Computed values

When Ti2GeN (space group P6_3/mmc) is calculated with PET-MAD-S 1.6 (machine-learned potential), the elastic constant C44 is 127.9 GPa and the Poisson's ratio (Hill average) is 0.258. We ran DFT-r2SCAN on a Se substitutional on I in Rb2N3I (space group P4/mbm) (substitution level 1/8) and found that its net spin moment of the cell is 1 μB and its largest spin moment on one atom is 0.841 μB. We ran SOGGA on La2Zn3Ag5 (space group C2) and found that its density of states within about 0.4 eV of the Fermi level is 0.622 states/eV per atom. We ran DFT-r2SCAN on the (110) surface of Co4PtNi4 (space group I4/mmm) (5.3 Å film) and found that its density of states within about 0.2 eV of the Fermi level is 1.017 states/eV per atom, its spin polarisation near the Fermi level is -72.16 % and its largest spin moment on one atom is 2.143 μB. We ran DFT-HSE06 on the FeIrPt6(100) surface (space group I4/mmm) (t_film = 3.9 Å) and found that its density of states within about 0.2 eV of the Fermi level is 0.559 states/eV per atom and its spin polarisation near the Fermi level is -6.51 %. When a neutral missing vanadium atom (site 2 of 2) in V2CrGaO6 (space group R3) (40-atom supercell, elemental reference states) is calculated with r²SCAN+rVV10 (remark: doubtful: it includes the strain energy of another functional's geometry), the formation energy is 3.98 eV. When the Pb4O2SBr2(010) surface (space group C2/m) (t_film = 8.1 Å) is calculated with DFT-HSE06, the computed smallest direct gap is 2.883 eV. We ran DFT-r2SCAN on a Sb substitutional on Fe (6-fold site) in Fe3O4 (space group I4_1/amd) (substitution level 1/12) and found that its density of states within about 0.4 eV of the Fermi level is 0.499 states/eV per atom, its spin polarisation near the Fermi level is -99.99 %, its net spin moment of the cell is 49 μB and its largest spin moment on one atom is 3.910 μB. We ran HSE06+D3(BJ) on CaH2O2 (space group P-3m1) and found that its computed widest gap near the Fermi level is 6.134 eV and its computed gap between filled and empty levels is 6.134 eV. We ran r²SCAN+rVV10 on Hf substituting for In (site 2 of 2) in In2Ga5P7 (space group Cm) (1 in 4) and found that its computed widest gap near the Fermi level is 1.151 eV and its computed gap between filled and empty levels is 0.000 eV. We ran AM05 on Zr substituting for Nb in TlNbOF4 (space group C2) (1 in 4) (remark: doubtful) and found that its net spin moment of the cell is 0.167 μB and its largest spin moment on one atom is 0.075 μB. We ran DFT-HSE06 on Si substituting for P in KPO2H2 (space group C2/c) (1 in 4) and found that its lattice constant a is 7.398 Å, its lattice constant b is 7.522 Å, its lattice constant c is 7.283 Å, its mean distance from the doped site to its 4 nearest neighbours is 1.555 Å and its change in volume per atom is 1.287 %. We ran vdW-DF-C09 on Ti4VN4 (space group I4/m) (remark: doubtful: it includes the strain energy of another functional's geometry) and found that its formation energy is -2.01 eV per atom. When a (010) film of VNi2Ge (ca. 8 Å thick, in the ordered crystal's own setting) is calculated with DFT-PBEsol, the density of states within about 0.2 eV of the Fermi level is 0.804 states/eV per atom. When the NaLiCuF6(11-20) surface (space group P312) (t_film = 7.5 Å) is calculated with HSE03, the largest spin moment on one atom is 1.298 μB. When SrAu2SnSe4 (space group I222) is calculated with DFT-HSE06, the computed smallest direct gap is 1.059 eV. We ran optB88-vdW on Sr4Ir2CdIn3 (space group Cm) (remark: doubtful: it includes the strain energy of another functional's geometry) and found that its energy of mixing from Sr2IrCd2 and Sr2IrIn2 in the C2/m structure is 10.35 meV/atom. We ran DFT-r2SCAN on a neutral Ge vacancy in Zr3CuAl3Ge2 (space group P-62m) (27-atom cell, from the pure elements) and found that its formation energy is 2.95 eV. We ran rev-vdW-DF2 on a neutral S antisite on the Se site (next to 3 Cd and 1 Zn) in ordered Cd0.375Zn0.625S0.625Se0.375 (space group P1) (32-atom supercell, elemental reference states) (remark: doubtful: it includes the strain energy of another functional's geometry) and found that its formation energy is -0.53 eV. When the V5Al3(100) surface (space group I4/mmm) (t_film = 7.3 Å) is calculated with DFT-HSE06, the computed band gap is 0.00 eV. Experiment gives Ni (Fm-3m) an ordered moment of 0.6 μB (for Ni, reduced to saturation at 0 K). We ran DFT-r2SCAN on Ni (space group R-3m) and found that its density of states within about 0.2 eV of the Fermi level is 1.066 states/eV per atom, its mean Fermi velocity is 3.067 10⁵ m/s, its spin polarisation near the Fermi level is -72.96 % and its largest spin moment on one atom is 0.799 μB. When the Hf4NiSi(101) surface (space group P4/mcc) (t_film = 4.0 Å) is calculated with DFT-PBEsol, the surface energy is 2.13 J/m². We ran DFT-r2SCAN on CeAgCd2 (space group Fm-3m) and found that its density of states within about 0.4 eV of the Fermi level is 0.730 states/eV per atom, its spin polarisation near the Fermi level is 26.79 % and its largest spin moment on one atom is 1.011 μB. When a N substitutional on O (next to 4 Mg and 2 Zn) in ordered Mg0.5Zn0.5O (space group P2/m) (substitution level 1/16) is calculated with DFT-r2SCAN, the substitution energy is 5.49 eV.